Within PET-OMat-S (machine-learned potential), Ag<sub>2</sub>HgSiS<sub>4</sub> (I-42m) (remark: without LO-TO splitting) is found to have a highest-frequency Γ mode without LO–TO splitting of 480 cm^-1.
Within HSE, AuZn4 (I4/mmm) (remark: without LO-TO splitting) is found to have a highest-frequency Γ mode without LO–TO splitting of 184 cm^-1.
La<sub>6</sub>Al<sub>2</sub>O (Fm-3m) was studied in HSE (remark: without LO-TO splitting), where its highest-frequency Γ mode without LO–TO splitting equals 303 cm^-1.
Within r²SCAN, InGaAlBAsN<sub>3</sub> (P1) is found to have an isotropic aggregate V<sub>S</sub> of 3.813 km/s and a Debye temperature (elastic) of 542.8 K.
TiNbVW (F-43m) ((001)-plane biaxial strain: -1.5%) was studied in GGA-PBEsol, where its density of states within about 0.2 eV of the Fermi energy equals 1.591 states/eV per atom, its Fermi velocity averaged over the Fermi surface equals 3.966 10⁵ m/s, its energy difference ΔE with respect to the unstrained lattice equals 5.713 meV per atom and its mean biaxial stress (tension positive) equals -4.166 GPa.
Within HSE06+D3, yttrium tribromide (YBr<sub>3</sub>) (C2/m) is found to have an average bond length from Y to its 6 closest atoms of 2.795 Å.
Sb<sub>3</sub>AlN<sub>3</sub>P (P3m1) was studied in DFT-LDA (remark: doubtful: it relaxed to a cell whose proportions differ from the given one's by over 8%), where its formation energy per atom equals -0.02 eV per atom.
Within GGA-PBEsol, wakefieldite (yttrium vanadate) ((001) in-plane biaxial strain of -4.5%, no out-of-plane cell relaxation) is found to have a static dielectric constant ε<sub>0</sub> of 10.6. Experiment gives unstrained YVO4 (I41/amd) a static permittivity of 11.03 (polycrystal, microwave TE01δ resonator).
Within r2SCAN+rVV10, SnReS4 (R3m) is found to have a formation energy per atom of -0.30 eV per atom.
Pb<sub>3</sub>STe<sub>2</sub> (P-3m1) was studied in r²SCAN, where its volume equals 31.9 Å3/atom.
Within r²SCAN, NaAgZnS<sub>2</sub> (P3m1) (remark: doubtful: the gap is so narrow that the bands may be inverted) is found to have an orientationally averaged effective hole mass (harmonic average) of 0.319 mₑ.
Li<sub>5</sub>HF<sub>4</sub> (R-3m) was studied in r²SCAN, where its electron effective mass m* equals 0.72 mₑ.
W<sub>2</sub>IrRh<sub>5</sub> (Amm2) was studied in BEEF-vdW, where its density of states within about 0.4 eV of the Fermi energy equals 0.750 states/eV per atom and its formation energy referenced to the P63/mmc phases of WIr<sub>3</sub> and WRh<sub>3</sub> equals -5.386 meV per atom.
Within DFT-LDA, PbCd<sub>5</sub>Te<sub>5</sub>S (R3) (remark: doubtful: it includes the strain energy of another functional's geometry) is found to have a formation energy referenced to the R3 phases of PbCd<sub>5</sub>S<sub>6</sub> and PbCd<sub>5</sub>Te<sub>6</sub> of 16.88 meV per atom.
Pd3Cu2In (P-6m2) was studied in GGA-PBEsol, where its basal-plane ρλ equals 6.818 10⁻¹⁶ Ω m², its product of resistivity and electron mean free path along the c direction equals 17.83 10⁻¹⁶ Ω m², its Poisson's ratio from the Hill-averaged bulk and shear moduli equals 0.371, its polycrystalline longitudinal sound velocity equals 4.389 km/s, its isotropic aggregate V<sub>S</sub> equals 1.986 km/s and its Debye temperature (elastic) equals 271.8 K.
Lu2ZnSb (Amm2) was studied in HISS+SOC, where its density of states within about 0.2 eV of the Fermi energy equals 0.425 states/eV per atom and its Fermi velocity averaged over the Fermi surface equals 5.228 10⁵ m/s.
Within MACE-MPA-0 (machine-learned potential), VRu<sub>2</sub> (Immm) ((100) in-plane biaxial strain of +1.6%, no out-of-plane cell relaxation) (remark: without LO-TO splitting) is found to have a highest-frequency Γ mode without LO–TO splitting of 154 cm^-1.
PdAl (R-3m) was studied in r²SCAN, where its density of states within about 0.4 eV of the Fermi energy equals 0.303 states/eV per atom and its maximum zone-centre phonon frequency ω<sub>max</sub> of the modelled cell equals 277.8 cm^-1.
Within HSE, Sc<sub>6</sub>Zn<sub>2</sub>CO (Fm-3m) is found to have a computed band gap of 0.00 eV.
Ge<sub>7</sub>C<sub>3</sub> (Imm2) was studied in r²SCAN (remark: without LO-TO splitting), where its highest-frequency Γ mode without LO–TO splitting equals 617 cm^-1.
Sc<sub>2</sub>TiRh<sub>3</sub> (Cmmm) was studied in HSE, where its formation energy per atom equals -1.13 eV per atom.
ordered Hf<sub>0.5</sub>Ti<sub>0.5</sub>Nb<sub>3</sub> (Cmmm) was studied in GGA-PBEsol, where its lowest zone-centre optic mode frequency (negative when imaginary) equals 63.18 cm^-1.
Within PBEsol+SOC, CoNi<sub>3</sub>Cu<sub>2</sub> (P2/m) is found to have a magnetic moment of 0.50 μB/atom.
Ca<sub>2</sub>Zr<sub>2</sub>PbGeO<sub>10</sub> (P1) was studied in GGA-PBEsol, where its computed band gap equals 2.29 eV.
CaH<sub>4</sub>Se<sub>2</sub>Br<sub>2</sub> (C2/m) was studied in HSE, where its crystallographic density D<sub>x</sub> equals 2.654 g/cm3, its ⟨d<sub>NN</sub>⟩ equals 1.896 Å, its lattice parameter a equals 8.869 Å, its b equals 12.26 Å, its lattice parameter c equals 4.203 Å and its β (conventional cell) equals 97.84 degrees.
L12 Mn<sub>3</sub>Ge was studied in SevenNet-0 (machine-learned potential) (remark: without LO-TO splitting), where its highest-frequency Γ mode without LO–TO splitting equals 227 cm^-1.
Within HSEsol, TaW3Mo4 (Pmm2) is found to have a volume of 15.8 Å3/atom.
Within GGA-PBEsol, TiNi2P2 (P-3m1) (remark: without LO-TO splitting) is found to have a highest-frequency Γ mode without LO–TO splitting of 396 cm^-1.
Within PET-OMAD-S+D3(BJ) (machine-learned potential), SrAg<sub>2</sub>Te<sub>2</sub> (I4/mmm) is found to have an arithmetic mean of the Voigt and Reuss shear moduli of 26.55 GPa, a VRH Young's modulus of 69.63 GPa, an elastic tensor component C<sub>11</sub> of 98.09 GPa, an elastic tensor component C<sub>12</sub> of 39.55 GPa, an elastic tensor component C<sub>13</sub> of 42.48 GPa and an elastic tensor component C<sub>33</sub> of 110.1 GPa.
MgVO<sub>3</sub> (Cmcm) (ε_[001] = -3%, uniaxial) was studied in SCAN+rVV10, where its max. atomic spin moment m<sub>s</sub> equals 1.010 μB.
Within SevenNet-l3i5 (machine-learned potential), CdAl4As4S (R3m) (+0.5% biaxial strain in the (10-10) plane) is found to have a volume of 24.1 Å3/atom.
Within HISS, RbLiMg<sub>3</sub>O<sub>4</sub> (Cm) is found to have a B<sub>0</sub> of 87 GPa.